Calculated properties

r2SCAN+U predicts that FeThBr6 in C2/c, monoclinic has a V/N of 34.8 A^3/atom.
r2SCAN+U gives K2NiF5 in P4/mmm, tetragonal a V/N of 16.1 A^3/atom.
r2SCAN+rVV10 predicts that K5As2O4(N3)3 in P1, triclinic has a V/N of 17.7 A^3/atom.
r²SCAN predicts that TlSiI3 in R3c, rhombohedral has a V/N of 42.1 A^3/atom.
r²SCAN predicts that CuScMo2O8 in C2/m, monoclinic has a V/N of 23.6 A^3/atom.
r2SCAN+D4 gives C6S8 in P-1, triclinic a V/N of 19.3 A^3/atom. Experiment gives C6S8 (P-421c) a volume of 19.42 Å³/atom (293 K, diffraction).
r²SCAN gives BiRhS in P213, cubic a V/N of 19.7 A^3/atom.
PBE predicts that Y2Ta3Si2B2 in P21/c, monoclinic has a V/N of 16.2 A^3/atom.